Computed values

Crystal	Symmetry	Case	Method	Remark	Result	measured
lithium nickel dioxide (LiNiO2)	P4/mmm	same cell size and shape as LiTiO2	DFT-PBEsol	-	density of states within about 0.2 eV of the Fermi level 0.777 states/eV per atom; mean Fermi velocity 3.240 10⁵ m/s; spin polarisation near the Fermi level -19.60 %; shear modulus (Hill average) 73.96 GPa; Young's modulus (Hill average) 182.8 GPa; elastic constant C11 179.3 GPa	-
Ge5C3	P3m1	-	DFT-PBEsol	-	density of states within about 0.2 eV of the Fermi level 0.300 states/eV per atom	-
VTiGe4	F222	(001) in-plane biaxial strain of -2.4%, no out-of-plane cell relaxation	DFT-PBEsol	-	density of states within about 0.2 eV of the Fermi level 0.370 states/eV per atom; mean in-plane stress, positive in tension -8.206 GPa	-
AlIn3Sb2Bi2	Fmm2	ε = +2% along [010], all other strain components zero	DFT-PBEsol	-	density of states within about 0.2 eV of the Fermi level 0.327 states/eV per atom	-
zirconium(III) chloride (ZrCl3)	P63/mcm	uniaxial strain ε = +1.5% along [1-100]	WC	doubtful	density of states within about 0.2 eV of the Fermi level 0.406 states/eV per atom	-
ordered Ta0.2Nb0.8C	P-6m2	same cell size and shape as TaNb4N5	r²SCAN+rVV10	-	density of states within about 0.2 eV of the Fermi level 0.679 states/eV per atom	-
Ag2BaAs2	I4/mmm	uniaxial strain ε = +4.5% along [100]	DFT-PBEsol	-	density of states within about 0.2 eV of the Fermi level 0.376 states/eV per atom; energy relative to the unstrained cell 9.838 meV/atom; uniaxial stress, positive in tension 3.116 GPa	-
bcc molybdenum	-	under an applied pressure of 5 GPa	DFT-PBEsol	-	density of states within about 0.2 eV of the Fermi level 0.609 states/eV per atom; mean Fermi velocity 8.194 10⁵ m/s; Drude plasma energy (mean over directions) 9.031 eV; resistivity times mean free path, ρλ (mean over directions) 5.718 10⁻¹⁶ Ω m²	Mo (Im-3m): product of resistivity and mean free path 6.2 10⁻¹⁶ Ω m² (film, 295 K, by Fuchs' model, Fuchs-Sondheimer fit of resistivity against thickness); Mo (Im-3m) at ambient pressure: plasma energy 7.46 eV (by Drude fit to optical constants)
Ru5W4Ti	P4/mmm	under biaxial strain of +1.6% in the (001) plane	DFT-PBEsol	-	density of states within about 0.2 eV of the Fermi level 0.852 states/eV per atom; mean in-plane stress, positive in tension 6.616 GPa	-
Au2Cd2O5	P-3m1	-	DFT (LDA)	-	density of states within about 0.2 eV of the Fermi level 0.573 states/eV per atom	-
Ga2Zn2Au	Ccc2	-	TPSS	doubtful: the k-mesh, or the interpolation on it, may be too coarse	density of states within about 0.2 eV of the Fermi level 0.306 states/eV per atom	-
TaZrGe2	Immm	-	DFT-PBEsol	-	density of states within about 0.2 eV of the Fermi level 0.458 states/eV per atom; mean Fermi velocity 5.904 10⁵ m/s	-
lutetium nickel borocarbide (LuNi2B2C)	I4/mmm	-	DFT (LDA)	-	density of states within about 0.2 eV of the Fermi level 0.507 states/eV per atom	-
TiZr2C3	Immm	same cell size and shape as Nb2TiC3	DFT-r2SCAN	-	density of states within about 0.2 eV of the Fermi level 0.126 states/eV per atom	-
Fe2BiLaO6	R32	under an applied pressure of 7.5 GPa	DFT-PBE	-	density of states within about 0.2 eV of the Fermi level 0.599 states/eV per atom; spin polarisation near the Fermi level -60.18 %; largest spin moment on one atom 2.409 μB	-
Sn2Cu3Ag3	Pm	under biaxial strain of +1.5% in the (001) plane	DFT-r2SCAN	-	density of states within about 0.2 eV of the Fermi level 0.233 states/eV per atom	-
Co3Rh2Ir	Cm	applied [010]–[001] shear of +2.25%	DFT (LDA)	-	density of states within about 0.2 eV of the Fermi level 1.410 states/eV per atom; spin polarisation near the Fermi level 10.70 %; largest spin moment on one atom 1.524 μB	-
Ga2CuSiN4	P-6m2	-	PBE+D3	-	density of states within about 0.2 eV of the Fermi level 0.170 states/eV per atom	-
Heusler SnCo2Ta	-	-	LDA (VWN)	doubtful: the smearing may have much effect on the result	density of states within about 0.2 eV of the Fermi level 1.192 states/eV per atom; mean Fermi velocity 1.754 10⁵ m/s; spin polarisation near the Fermi level -47.97 %; largest spin moment on one atom 0.552 μB	-
NiSi2	Fm-3m	+1.5% biaxial strain in the (001) plane	DFT-PBE	-	density of states within about 0.2 eV of the Fermi level 0.305 states/eV per atom; mean Fermi velocity 6.861 10⁵ m/s; energy relative to the unstrained cell 2.547 meV/atom; mean in-plane stress, positive in tension 1.787 GPa	-
PbHgO3	R32	under biaxial strain of +2% in the (0001) plane	DFT-PBE	doubtful	density of states within about 0.2 eV of the Fermi level 0.143 states/eV per atom	-
VWS4	P-6m2	-	DFT (LDA)	-	density of states within about 0.2 eV of the Fermi level 0.484 states/eV per atom; spin polarisation near the Fermi level -12.20 %; largest spin moment on one atom 0.205 μB	-
Ni2PtTiSi4	Pm	uniaxial strain ε = +1.5% along [001]	DFT-PBE	-	density of states within about 0.2 eV of the Fermi level 0.494 states/eV per atom	-
Al	Fm-3m	-	DFT-PBE	-	density of states within about 0.2 eV of the Fermi level 0.383 states/eV per atom; mean Fermi velocity 14.92 10⁵ m/s; shear modulus (Hill average) 33.23 GPa; Young's modulus (Hill average) 87.25 GPa; elastic constant C11 117.8 GPa; elastic constant C12 57.57 GPa	shear modulus 25 GPa, Young's modulus 70 GPa (thin rod), C11 108 GPa (fcc, single crystal, 298 K), C12 60.9 GPa (fcc, single crystal, 298 K)